* Fe3Al (Fm-3m), +0.75% uniaxial strain along [110]: PET-OMat-S (machine-learned potential) E_strain 0.187 meV/atom, uniaxial stress (tension positive) 0.643 GPa
* antiperovskite InTi₃N: r2SCAN average volume per atom 14.7 Å³/atom
* infinite-layer CuSrO₂, at 2 GPa: HSE06 average volume per atom 13.0 Å³/atom
* Zn₂CuAu (Pmmn), -1.6% biaxial strain in the (001) plane: r2SCAN maximum first-shell bond length around zinc 2.792 Å
* CoTi₄ (Ibam): r2SCAN electronic density of states near the Fermi level (within about 0.2 eV) 1.101 states/eV per atom
* 4H-SnS₂ (P6₃mc), -2% uniaxial strain along [11-20]: HSE06+BSE median energy of optical transitions 5.555 eV
* SnLi₂Te₃ (Imm2): PET-OMAD-S+D3(BJ) (machine-learned potential) (remark: without LO-TO splitting) highest Γ-point phonon frequency 391 cm^-1
* AlInPt₆ (P4/mmm): HSEsol calculated electronic band gap 0.00 eV
* Cu₅Ni₆Rh (Immm): SevenNet-l3i5 (machine-learned potential) formation enthalpy 0.03 eV/atom
* Y2H2BrI3 (P-3m1), P-3m1 order with 5% unlike pairs: rev-vdW-DF2 average volume per atom 25.1 Å³/atom
* InB₃N₄ (Amm2): r2SCAN (remark: doubtful) electron effective mass 0.39 mₑ
* ilmenite NiTiO3 (R-3): r2SCAN (remark: not the ground state) average volume per atom 10.0 Å³/atom [measured: volume = 10.11 Å³/atom (diffraction)]
* Co₆BaAs₂ (P4/mmm), +0.8% biaxial strain in the (001) plane: PBEsol average volume per atom 14.9 Å³/atom
* Pt₃CuRh (I4mm): PET-OMat-S (machine-learned potential) C11 204.7 GPa, C12 250.1 GPa, C13 164.6 GPa, C33 385.2 GPa, C44 90.14 GPa
* α-N (Pa-3), +2.25% shear strain between [001] and [110]: HSE06+D3(BJ) calculated direct band gap 9.444 eV [measured: N2 (Pa-3): optical gap = 8.5 eV (film, 6 K, VUV absorption)]
* Ti₂NbS₂Se₄ (P3m1): LDA electronic density of states near the Fermi level (within about 0.2 eV) 0.518 states/eV per atom
* SrMnCl4 (P2/m), on the lattice of CaMnCl4: HSE06 calculated electronic band gap 4.73 eV
* PdHF₆ (C2/m), -1.5% biaxial strain in the (001) plane: rev-vdW-DF2 E_strain 1.833 meV/atom, half-trace of the in-plane stress tensor (compression negative) -0.679 GPa
* LiHSe (Pmc2₁): PET-OMAD-S+D3(BJ) (machine-learned potential) formation enthalpy -0.63 eV/atom
* perovskite TiMnO₃: HSE06 (remark: not the ground state) net spin moment 1.00 μB/atom
* IrLaBa₂O₆ (C2/m): vdW-DF2 electronic density of states near the Fermi level (within about 0.2 eV) 0.382 states/eV per atom, degree of spin polarisation around E_F -89.64 %, maximum site-projected spin moment 1.097 Bohr magnetons
* SnGeO₄ (Cmmm), -1.2% biaxial strain in the (100) plane: HSE06 calculated electronic band gap 3.15 eV
* SrAu₄As₂ (R-3m): r2SCAN calculated density 11.52 g/cc, ⟨d_NN⟩ 2.709 Å, cell parameter a 4.552 Å, c 24.72 Å, Au-site bond distance averaged over the first neighbor shell 2.908 Å
* Ca₂SiSe₄ (Cmmm): SevenNet-l3i5 (machine-learned potential) formation enthalpy -1.18 eV/atom
* Fe₂SrSe₄ (I4/m), +1.6% biaxial strain in the (001) plane: PBEsol perpendicular strain ε_⊥ along the (001) normal -0.578 %
* CuMn₂Si (F-43m): HSE06 (remark: doubtful) calculated electronic band gap 0.00 eV
* CrW₃B₄ (Imm2), -0.75% uniaxial strain along [100]: r2SCAN cell parameter a 3.054 Å, b-axis length 3.096 Å, c 16.67 Å, calculated density 13.63 g/cc, ⟨d_NN⟩ 2.060 Å, shortest center-to-vertex distance in the W coordination polyhedron 2.277 Å
* FeRu₂V₅ (I4/mmm), -1% uniaxial strain along [001]: MACE-MPA-0 (machine-learned potential) average volume per atom 13.1 Å³/atom
* SiN2 (Pa-3), +2.4% biaxial strain in the (001) plane: PBEsol (remark: doubtful) hole effective mass m_h* harmonically averaged over directions 0.706 mₑ
* Ni₃Mg₅O₈ (R-3m), spins parallel: PBEsol maximum site-projected spin moment 1.529 Bohr magnetons
* CoCeSb₂ (P4/nmm), spins 90° spiral: LDA maximum site-projected spin moment 0.642 Bohr magnetons, energy referenced to the solution from a parallel initial spin alignment 43.06 meV per Co atom
* TaSrH₇ (P2₁/m), at 9 GPa: HSE06 calculated direct band gap 2.168 eV